Calculated properties

| Crystal | Symmetry | Functional | Remark | Calculated band gap E$_{g}$ [eV] | lab value |
|---|---|---|---|---|---|
| CuAu-I ordered In$_{0.5}$Ga$_{0.5}$As | - | hybrid DFT (HSE06) | - | 0.7 | In0.5Ga0.5As (alloy, F-43m): band gap = 0.72 eV (polycrystal, 300 K, direct, n = 5e16 to 2.5e18 cm-3, photoconductivity) |
| MgZn3S4 | P3m1 | hybrid DFT (HSE06) | - | 3.5 | Zn0.75Mg0.25S (alloy, P63mc): band gap = 3.95 eV (film, 300 K, optical transmission) |
| ZnNd$_{2}$BaS$_{5}$ | I4/mcm, No. 140 | hybrid DFT (HSE06) | 4f levels left out | 2.1 | - |
| HBr phase III | Cmc2$_{1}$, No. 36 | hybrid DFT (HSE06) | - | 5.9 | - |
| Al$_2$BiSb | I$\bar{4}$2d | HSE06+D3 | - | 1.5 | - |
| Ba8Ti3Nb4O24 | P-3m1 | r2SCANh | - | 3.3 | - |
| Sn$_{2}$Dy$_{2}$O$_{7}$ | Fd$\bar{3}$m, No. 227 | hybrid DFT (HSE06) | 4f levels left out | 4.6 | - |
| SrZrSi2O7 | P21/c | DFT (r2SCAN) | - | 5.5 | - |
| RbPO$_{3}$ | Pnma, No. 62 | hybrid DFT (HSE06) | - | 6.6 | - |
| GaBa$_{2}$GeP | P2$_{1}$/m, No. 11 | hybrid DFT (HSE06) | - | 0.4 | - |
| GaZnHf | P$\bar{6}$m2, No. 187 | DFT (r2SCAN) | - | 0.0 | - |
| CdBeSe2 | Pna21 | hybrid DFT (HSE06) | - | 2.8 | - |